Computed values

[r2SCAN meta-GGA] BaPt4B4 in I4/m, Al substituting for B, 1 in 12: lattice parameter a = 8.531 Å, unit-cell parameter c = 3.627 Å, average distance from the dopant site to its 6 nearest neighbors = 2.367 Å, volumetric strain based on volume per atom = 3.408 %
[DFT (PBEsol)] TiCu4Al in Cmmm: ΔE_f = -0.22 eV atom⁻¹
[DFT (PBEsol)] Sc2ZnO4 in R3m, N substituting for O (site 2 of 4), 1 in 16: net spin magnetic moment per cell = 1 μB, maximum local spin moment = 0.529 μB
[DFT-LDA] TiCu2Al in P2/m, neutral V_Ti defect, 36-site supercell: mean density of states in a window of roughly ±0.4 eV centred on E_F = 0.760 states/eV per atom
[DFT (PBEsol)] Au4Si, (110) film, about 8 Å thick, with Cu for the outermost Au: electron affinity (EA) = 4.75 eV
[HSE06 hybrid DFT] A15 molybdenum: calculated energy band gap = 0.00 eV [measured: Mo (Im-3m): band gap = 0 eV (a metal, no gap)]
[r2SCAN meta-GGA] InGa3Al6As6Sb4 in C2: ΔE_f = -0.37 eV atom⁻¹
[MACE-MPA-0 (machine-learned potential)] inverse trirutile WV2O6: average volume per atom = 11.3 Å3/atom [measured: volume = 10.55 Å³/atom (diffraction)]
[SCAN+rVV10] Y3PtIn5 in P31m, Hg_In defect (9-fold site), on 1 of 15 sublattice sites: mean density of states in a window of roughly ±0.4 eV centred on E_F = 0.290 states/eV per atom
[rev-vdW-DF2] Sn2GeSi in I-42d, (110) surface, 4.3 Å film, hydrogen-capped: electron affinity (EA) = 3.29 eV
[WC] CuHg2GaTe4 in I-42m, Ni_Cu defect, on 1 of 4 sublattice sites: net spin magnetic moment per cell = 0.965 μB, maximum local spin moment = 0.599 μB
[LAK] Mg3RhIn3 in P6_3/mmc, Ga_In defect, on 1 of 12 sublattice sites (remark: doubtful: it includes the strain energy of another functional's geometry): ΔE_sub = 0.11 eV
[r2SCAN meta-GGA] MgYAg6 in C2/m, neutral V_Ag defect (next to 8 Ag, 1 Mg and 3 Y), relative to the pure elements, supercell of 32 atoms: E_f = 0.75 eV
[r2SCAN meta-GGA] CuZnCr4S8 in I-4m2, neutral Cr vacancy, 28-atom cell, from the pure elements: E_f = 5.04 eV
[DFT (PBEsol)] TaW2SnS8, neutral V_S defect (next to 2 Sn and 1 W) in a sheet, 36-site supercell: mean density of states in a window of roughly ±0.4 eV centred on E_F = 0.243 states/eV per atom
[HSE06 hybrid DFT] Li3Ba2NbN4 in C2/c, (001) surface plane, d_slab = 9.6 Å: calculated energy band gap = 2.35 eV
[r2SCAN meta-GGA] Cs2PbF6 in P-3m1, (11-20) surface plane, d_slab = 9.6 Å: surface energy γ = 0.30 J m-2
[DFT (PBEsol)] SrRhGa6 in P4/mmm, neutral Rh_i defect, 32-site supercell: mean density of states in a window of roughly ±0.4 eV centred on E_F = 0.365 states/eV per atom
[r2SCAN meta-GGA] PdAl in P2_13, Pt_Pd defect, on 1 of 16 sublattice sites: lattice parameter a = 4.865 Å, average distance from the dopant site to its 13 nearest neighbors = 2.788 Å, volumetric strain based on volume per atom = 0.036 %
[r2SCAN meta-GGA] Ce4Rh12Si in Im-3m, neutral Si-on-Rh antisite (12-fold site), 34-atom cell: mean density of states in a window of roughly ±0.4 eV centred on E_F = 0.830 states/eV per atom
[DD-r2SCANH] sinoite (disilicon dinitride oxide): calculated widest gap in the density of states around E_F = 8.010 eV, calculated HOMO-LUMO energy gap ΔE_HL = 8.010 eV
[r2SCAN+rVV10] manganese(II) fluorosulfate in P-3, neutral V_S defect, 33-site supercell (remark: doubtful: the result may have an error that comes from the set-up or the analysis): maximum local spin moment = 3.016 μB
[r2SCAN meta-GGA] NaBi2 in Fd-3m: lattice parameter a = 9.376 Å
[HISS] VZn3Ga3 in R-3m, neutral Zn-on-V antisite, 28-atom cell: mean density of states in a window of roughly ±0.4 eV centred on E_F = 0.209 states/eV per atom
[r2SCAN meta-GGA] Cu2Sn3 in R-3c, (0001) surface, 10.5 Å film: surface energy γ = 0.89 J m-2
[r2SCAN meta-GGA] K2AuCoO4 in Amm2, (010) surface, 4.4 Å film: electron affinity (EA) = 1.81 eV
[r2SCAN+rVV10] ThSe2Cl2 in C2/m, ultrathin sheet, 3L: CBM effective mass = 1.41 m0
[DFT-LDA] HfPdIn in P-62m, (10-10) surface, 19.7 Å film: calculated energy band gap = 0.00 eV
[DFT-LDA] Sn3Ge3Si2 in Pm, In substituting for Sn (next to 3 Ge and 1 Sn), 1 in 12 (remark: doubtful: it includes the strain energy of another functional's geometry): ΔE_sub = 0.28 eV
[r2SCAN+D3(BJ)-ATM] Sc2O2ClBr in Pmm2, ultrathin sheet, 2L (remark: doubtful): electron affinity (EA) = 4.07 eV
[r2SCAN meta-GGA] VCr2Pt8 in Immm: average volume per atom = 15.4 Å3/atom
[r2SCAN+D3(BJ)] V2S in P4/nmm, neutral S_V defect (14-fold site), 24-site supercell: mean density of states in a window of roughly ±0.4 eV centred on E_F = 0.689 states/eV per atom